Computed values

Within r2SCAN, defect pyrochlore NaTaO₃ is found to have a calculated band gap of 3.2 eV. As measured, NaTaO3 (orthorhombic, Pnma) has a band gap of 4.1 eV (direct).
PbSn₂O₆ in Cm was studied in HSE06, where its calculated band gap equals 2.1 eV.
Within r2SCAN, LaScIr₂ in Fm-3m is found to have a calculated band gap of 0.0 eV.
LiSi₈ in Cm was studied in r2SCAN, where its calculated band gap equals 0.0 eV.
CdClF in P4/nmm was studied in r2SCAN, where its calculated band gap equals 3.1 eV.
Within an optimally tuned hybrid with spin-orbit coupling, delafossite CuInO2 in R-3m is found to have a calculated band gap of 2.3 eV.
Rh₂Te₃ in P-31m was studied in r2SCAN, where its calculated band gap equals 0.0 eV.
CsAgTe in P63/mmc was studied in HSE06, where its calculated band gap equals 1.5 eV.
SrHgSn2O6 in Pmc21 was studied in r2SCAN, where its calculated band gap equals 1.4 eV.
CoRh₂Zn in Pmc2₁ was studied in r2SCAN, where its calculated band gap equals 0.0 eV.
GeOsS in Pmn2₁ was studied in HSE06, where its calculated band gap equals 1.4 eV.
Ga(NH₂)F₂ in C222₁ was studied in HSE06+D3, where its calculated band gap equals 5.8 eV.
Within HSE06, LiReO₄ in I4₁/a is found to have a calculated band gap of 5.1 eV.
Li₂BeC in P3m1 was studied in r2SCAN, where its calculated band gap equals 0.0 eV.
ScTiIr in Pnma was studied in PBE, where its calculated band gap equals 0.0 eV.
Within PBE0, Rb2BeSiO4 in F-43m is found to have a calculated band gap of 7.2 eV.
SrHg₂P₂ in P-3m1 was studied in HSE06, where its calculated band gap equals 0.0 eV.
Nd2Zr2O7 in Fd-3m was studied in HSE06 (remark: 4f levels left out), where its calculated band gap equals 5.1 eV.
Within HSE06, LiSrAlP₂ in P3m1 is found to have a calculated band gap of 1.3 eV.
Within HSE06, KBe₂(BO₃)F₂ in R32 is found to have a calculated band gap of 8.1 eV. Measurements on it find an optical gap of 8.43 eV (UV absorption edge).
MoO₃·H₂O in P2₁ was studied in r2SCAN, where its calculated band gap equals 2.3 eV.
NaTaWO₆ in R3 was studied in HSE06, where its calculated band gap equals 3.5 eV.
K2Pd5Se6 in P-3m1 was studied in r2SCAN, where its calculated band gap equals 0.0 eV.
Li₃PS₄ in Pmn2₁ was studied in DD-r2SCANH, where its calculated band gap equals 4.9 eV.
Within r2SCAN+rVV10, Lu₂CdS₄ in Fd-3m is found to have a calculated band gap of 1.5 eV. In the lab, it shows a band gap of 2.5 eV (powder, 300 K, optical).
Within GW (G₀W₀@r2SCAN), SnAsBr in P3m1 (start: r²SCAN) is found to have a calculated band gap of 2.2 eV.
Within r2SCAN, Sr₇Ge₂Te₂S₇ in P3m1 is found to have a calculated band gap of 0.8 eV.
Ta3N4 in Amm2 was studied in r2SCAN, where its calculated band gap equals 0.0 eV.
Within HSE06, Ba₃Au₂O₆ in Pmmm is found to have a calculated band gap of 3.2 eV.
Within HSE06, Cs₂SnP₂O₇ in P4bm is found to have a calculated band gap of 4.7 eV.
YGaGeO₅ in Pbam was studied in DD-RSH-CAM with spin-orbit coupling, where its calculated band gap equals 6.7 eV.
TlInCl2 in Fm-3m was studied in HSE06, where its calculated band gap equals 2.1 eV.